Calculated properties

Compound, Space group, Case, Theory, Remark, Result, experiment
Ga4Bi3As, P-43m, -, r²SCAN+rVV10, -, enthalpy of formation -0.06 eV atom⁻¹, -
CaMg2As2, "P-3m1, trigonal", (20-21) surface plane, DFT-r2SCAN, -, surface formation energy 0.80 J m-2, -
Al2VO5, Pnnm, -, r²SCAN+U, -, total magnetic moment per atom 0.00 Bohr magnetons per atom, -
Zn2Sn2As3P, C2, (30-1) surface, r²SCAN+rVV10, -, surface formation energy 0.87 J m-2, -
CrOF, Pmn21, -, r²SCAN+U+rVV10, -, bulk modulus 177 GPa, -
BaNiO2, Cmcm, -, "HSE06, with r²SCAN's spin-orbit correction", -, computed cell absorber E_g 2.68 eV, -
NaCl-type BaSe, -, -, r²SCANh, -, average volume per atom 36.7 A^3/atom, volume = 35.94 Å³/atom (diffraction)
Ni9SiSb2, "P4/mmm, tetragonal", -, DFT-r2SCAN, -, mass density 9.34 g/cm^3; formation energy with respect to competing phases 40 meV/atom; E_coh 4.49 eV atom⁻¹; DOS(E_F) 0.64 per eV per atom, -
Ti4NbN4, "I4/m, tetragonal", -, DFT-r2SCAN, -, bulk modulus 264 GPa, -
Al2SnO5, "Pnnm, orthorhombic", -, DFT-HSE06, -, enthalpy of formation -2.40 eV atom⁻¹, -
Sr2OTe, P4/nmm, -, HSEsol, -, computed smallest direct gap 2.70 eV; mass density 5.04 g/cm^3, -
Rb2In2As2O, "C2/m, monoclinic", -, r²SCAN+rVV10, -, mass density 4.98 g/cm^3; formation energy with respect to competing phases -20 meV/atom; E_coh 3.20 eV atom⁻¹, -
VO, "Pmmn, orthorhombic", (101) surface plane, DFT-r2SCAN, -, IP 1.98 eV, -
LaTi2Rh2, I4/mmm, -, DFT-r2SCAN, -, enthalpy of formation -0.69 eV atom⁻¹, -
CdMnTe2, R3m, -, r²SCANh, -, computed bandgap 2.31 eV, "CdMnTe2 (alloy, F-43m): band gap = 2.1 eV (293 K, optical absorption edge)"
Bi6TiO8(PO4)2, C2, -, DFT-HSE06, -, average volume per atom 14.1 A^3/atom, -
ScGa3S6, R3, -, DFT-r2SCAN, -, total magnetic moment per atom 0.00 Bohr magnetons per atom, -
LiCr2Mo3O12, "P-1, triclinic", -, r²SCAN+U, -, computed smallest direct gap 0.29 eV, -
FePd12Sn3, "P4/mmm, tetragonal", -, DFT-r2SCAN, the magnetic order is undecided, total magnetic moment per atom 0.30 Bohr magnetons per atom, -
BaMg2RhH8, "P-3m1, trigonal", -, DFT-r2SCAN, the crystal is unstable, H2 release energy -1.13 eV per molecule, -
Ti2NbC, "C2/m, monoclinic", -, DFT-r2SCAN, -, average volume per atom 14.3 A^3/atom, -
RbH3P2O6, "P-1, triclinic", (110) surface plane, r²SCAN+rVV10, -, surface formation energy 0.42 J m-2, -
TlAsO2, Pbcm, -, DFT-r2SCAN, -, mass density 6.85 g/cm^3; formation energy with respect to competing phases 23 meV/atom; E_coh 3.78 eV atom⁻¹, -
Ta2MoTc, "Fm-3m, cubic", -, the RPA on formation and cohesion (on r²SCAN's orbitals), -, RPA cohesive energy 7.71 eV atom⁻¹; E_f (RPA) -0.356 eV atom⁻¹, -
PbB2Se4, "I422, tetragonal", -, G0W0@r²SCAN, -, "computed E_g,dir − E_g (G0W0, no excitonic effects) 0.06 eV", -
MnCoP2, "Pmn21, orthorhombic", -, DFT-r2SCAN, -, maximum on-site magnetic moment 1.68 Bohr magnetons; net magnetization 0.00 T; Fermi-level spin polarization magnitude 0.00 %; energy by which FM order is favored over the best competing order -24.9 meV per magnetic atom, -
B20 CrGe, -, -, DFT-PBEsol, -, modulus of elasticity in shear 101 GPa; tensile modulus 253 GPa, -
Sn5S6, P-1, start: HSE06, G0W0@HSE06, -, smallest direct quasiparticle gap from G0W0 on top of HSE06 1.71 eV; excess of the smallest direct quasiparticle bandgap over the fundamental one in one-shot GW from HSE06 0.23 eV, -
Zr2CuSb3, "P-4m2, tetragonal", -, HSEsol, -, mass density 7.91 g/cm^3; formation energy with respect to competing phases 69 meV/atom, -
NbVB3, Cmcm, -, DFT-r2SCAN, -, bulk modulus 292 GPa, -
rorisite (CaClF), -, -, DFT-r2SCAN, -, total magnetic moment per atom 0.00 Bohr magnetons per atom, -
ordered Sn0.5Ge0.5Se, "Pmc21, orthorhombic", -, r²SCAN+rVV10, -, modulus of elasticity in shear 21 GPa; tensile modulus 50 GPa, -